| crystal | symmetry | system | functional | remark | result | measured |
|---|---|---|---|---|---|---|
| Ni3 Pt1 Si5 | #156 | Co_Ni (next to 1 Pt and 7 Si), on 1 of 12 sublattice sites | r2SCAN meta-GGA | - | electronic density of states near the Fermi level (within about 0.4 eV) 0.280 states/eV per atom | - |
| Au5Ag2Cu | I4/mmm | - | HISS | - | calculated electronic band gap 0.00 eV | - |
| AlB2-type NbB₂ | #191 | Cd_Nb, on 1 of 8 sublattice sites | DFT (PBEsol) | - | energy of substitution 5.14 eV | - |
| Cu1 In1 Te2 | #122 | Ti_In, on 1 of 10 sublattice sites | PET-OMat-S (machine-learned potential) | - | energy of substitution 0.07 eV | - |
| Sn3 Sr5 | #69 | neutral V_Sr (5-fold site), Sn-rich case, periodic cell with 32 atoms | r2SCAN meta-GGA | - | formation energy 1.30 eV | - |
| VSe2H | R3m | - | PBEsol+DMFT | - | maximum long-time d-shell magnetic moment in the paramagnetic phase 0.000 μB; max. d-shell μ_inst 1.760 μB | - |
| As1 Na1 S2 | #15 | - | HSE06 hybrid DFT | - | calculated Eg^dir 2.323 eV | As1 Na1 S2 (P21/c): band gap = 2.23 eV |
| Cu1 Mg4 Pd5 | #123 | (110) surface plane, 8.9-Å-thick slab | HSE12 | - | calculated electronic band gap 0.00 eV | - |
| Pd5Ni | P4/mmm | (110) surface, 3.8 Å film | DFT (PBEsol) | - | WF 5.23 eV | - |
| VSnS4 | P21/c | neutral V vacancy, 24-atom cell | DFT (PBEsol) | - | average outward relaxation of the first-neighbor shell around the defect 0.112 Å; maximum host-atom displacement 0.230 Å | - |
| Al1 C1 Nb1 Zr1 | #187 | neutral V_C, relative to the pure elements, supercell of 32 atoms | DFT-LDA | doubtful: it includes the strain energy of another functional's geometry | formation energy 3.47 eV | - |
| Fe3 Sn1 | - | (101̄0)-oriented slab, thickness ≈ 9 Å, Pb substituted for the outermost Sn | MS-PBEl | - | WF 4.23 eV | - |
| Ir1 K1 S2 | #160 | (112̄0) surface plane, 5.5-Å-thick slab | SevenNet-l3i5 (machine-learned potential) | - | γ_surf 0.65 J/m² | - |
| Cr8 V1 | #139 | - | PBEsol+DMFT | - | calculated electronic band gap 0.00 eV | - |
| Ga2 Ru3 V3 | #160 | - | DFT (PBEsol) | - | electronic density of states near the Fermi level (within about 0.2 eV) 0.649 states/eV per atom; polycrystalline shear modulus in the Voigt-Reuss-Hill approximation 99.39 GPa; VRH-averaged elastic modulus E 262.3 GPa; elastic tensor component C11 395.4 GPa; elastic tensor component C12 175.0 GPa; elastic tensor component C13 156.2 GPa | - |
| Sr2NiCuSb2 | P-6m2 | Fe substituting for Ni, 1 in 4 | DFT (PBEsol) | doubtful | energy of substitution 1.17 eV | - |
| Cd1 Ge1 In2 Se4 | #121 | - | r2SCAN meta-GGA | doubtful: the gap is so narrow that the bands may be inverted | electron effective mass 0.45 mₑ | - |
| Ni1 Pt1 | #141 | (001) surface plane, 7.6-Å-thick slab | HSE06 hybrid DFT | - | magnetization M 0.76 μB/atom | - |
| Ca1 Ga1 Pt1 | #187 | - | r2SCAN meta-GGA | - | electronic density of states near the Fermi level (within about 0.2 eV) 0.545 states/eV per atom; Fermi velocity averaged over the Fermi surface 6.624 10⁵ m/s | - |
| Al2 In1 Y5 | #69 | neutral V_In, 32 atoms per supercell | HSE06 hybrid DFT | - | electronic density of states near the Fermi level (within about 0.4 eV) 0.719 states/eV per atom | - |
| Co7 Ge4 | #187 | Pt_Co (site 1 of 4), on 1 of 21 sublattice sites | PBEsol+DMFT | - | maximum long-time d-shell magnetic moment in the paramagnetic phase 0.543 μB; max. d-shell μ_inst 1.503 μB | - |
| Pt8 Sn1 | #139 | - | DFT (PBEsol) | - | electronic density of states near the Fermi level (within about 0.2 eV) 0.979 states/eV per atom | - |
| NbPtCu | P-6m2 | (11-20) surface, 4.3 Å film | DFT-LDA | doubtful: it includes the strain energy of another functional's geometry | γ_surf 2.71 J/m² | - |
| P2 Pd7 Sn1 | #69 | (110) surface plane, 5.9-Å-thick slab | HISS | - | WF 4.62 eV | - |
| TaMoN | P4/nmm | - | r2SCAN+SOC | - | electronic density of states near the Fermi level (within about 0.4 eV) 0.268 states/eV per atom | - |
| C3 Ga1 Hf4 | #194 | - | DFT (PBEsol) | - | electronic density of states near the Fermi level (within about 0.4 eV) 0.201 states/eV per atom | - |
| Mg5 Pd4 Sn1 | #123 | (110) surface plane, 8.8-Å-thick slab | HSE06 hybrid DFT | - | calculated electronic band gap 0.00 eV | - |
| Y3ScO6 | R-3 | Ir substituting for Sc (site 1 of 2), 1 in 4 | evGW@r2SCAN | - | calculated largest spacing between adjacent energy levels near the Fermi level 4.743 eV; calculated gap between the highest occupied and lowest unoccupied levels 4.743 eV | - |
| Ag1 S1 Se2 Sr1 Y1 | #63 | - | PET-OMat-S+D3(BJ) (machine-learned potential) | without LO-TO splitting | highest Γ-point phonon frequency 260 cm-1 | - |
| Be1 Mg1 Te3 Zn1 | #156 | (112̄0) surface plane, 10.6-Å-thick slab | HISS+SOC | - | E_vac − E_CBM 3.17 eV | - |
| Ir1 La2 Pd3 Sn4 | #21 | In_Pd (4-fold site), on 1 of 9 sublattice sites | r2SCAN meta-GGA | - | lattice parameter along the a axis 6.440 Å; b 6.480 Å; lattice constant c 10.92 Å; mean dopant-site bond length (CN = 4) 2.818 Å; relative change in mean atomic volume 1.123 % | - |
| alpha-AgGaO2 | R-3m | V substituting for Ag, 1 in 7 | r2SCAN meta-GGA | - | total spin magnetic moment of the cell 2.074 μB | - |